{"formula": "Hf2VSe6", "sg": "C2/m, No. 12", "case": "2D sheet, 2 ML", "xc": "vdW-DF", "WF [eV]": 5.7}
{"formula": "Ni3Al4", "sg": "C2/m, No. 12", "case": "(001) surface plane, 4.6 Å slab", "xc": "DFT-PBE", "WF [eV]": 4.4}
{"formula": "NaCu2", "sg": "Fd-3m, No. 227", "xc": "DFT (r2SCAN)", "a [Å]": 7.142}
{"formula": "GaP", "case": "(110) surface plane, 5.8 Å slab", "xc": "HSE06@PBE", "ionization energy [eV]": 5.8, "experiment": "ionisation energy = 6.01 eV ((110) face)"}
{"formula": "Cd2ZnS3", "sg": "P3m1, No. 156", "case": "(11-20) surface plane, 6.1 Å slab", "xc": "PBE+D3(BJ)", "remark": "doubtful: it includes the strain energy of another functional's geometry", "surface formation energy [J/m²]": 0.6}
{"formula": "In2SbBi", "sg": "R3m, No. 160", "case": "(11-20) surface plane, 4.8 Å slab", "xc": "hybrid DFT (HSE06)", "calculated minimum direct energy gap [eV]": 1.729}
{"formula": "Li9Bi2Sb", "sg": "Immm, No. 71", "case": "(001) surface plane, 14.0 Å slab", "xc": "HSE06@PBE", "calculated E_g [eV]": 1.3}
{"formula": "HfZrSn2S8", "sg": "Pm", "case": "sheet, 1 layer", "xc": "MS2", "CBM depth below vacuum [eV]": 5.2}
{"formula": "argutite (GeO2)", "case": "neutral germanium-site vacancy, supercell size: 24 atoms", "xc": "DFT-PBEsol", "remark": "doubtful: the moment doesn't fit the electron count, so bands are partly filled on this k-mesh", "calculated largest eigenvalue gap in the neighborhood of the Fermi level [eV]": 1.828, "calculated energy gap between occupied and unoccupied states [eV]": 0.000, "experiment": "undoped GeO2 (rutile, P42/mnm): band gap = 4.6 eV"}
{"formula": "SnSiGe2", "sg": "P-4m2", "xc": "WC", "remark": "doubtful: it includes the strain energy of another functional's geometry", "alloy formation enthalpy from the F-43m parent compounds SiGe and SnGe [meV per atom]": 49.42}
{"formula": "GaTeCl", "sg": "Pnnm, No. 58", "case": "2D sheet, 1L", "xc": "PBE+D3(BJ)", "cleaving energy [J/m²]": 0.3}
{"formula": "WMoN", "sg": "I-4m2", "case": "(100) surface, 4.2 Å film", "xc": "DFT-PBEsol", "calculated E_g [eV]": 0.0}
{"formula": "Fe2Co6PdPtNi6", "sg": "I4mm, No. 107", "xc": "DFT-PBE", "mean atomic volume [Å³ per atom]": 12}
{"formula": "TaVO4", "sg": "Cmmm, No. 65", "case": "neutral tantalum-site vacancy, 24-atom supercell, elemental reference states", "xc": "DFT-PBEsol", "E_f [eV]": 4.4}
{"formula": "BaSrHfZrO6", "sg": "I-4, No. 82", "case": "(100) surface plane, 8.8 Å slab", "xc": "DFT-PBE", "ionization energy [eV]": 5.7}
{"formula": "Li4SiCPN3", "sg": "Amm2", "xc": "DFT (r2SCAN)", "m_e* [m₀]": 0.60}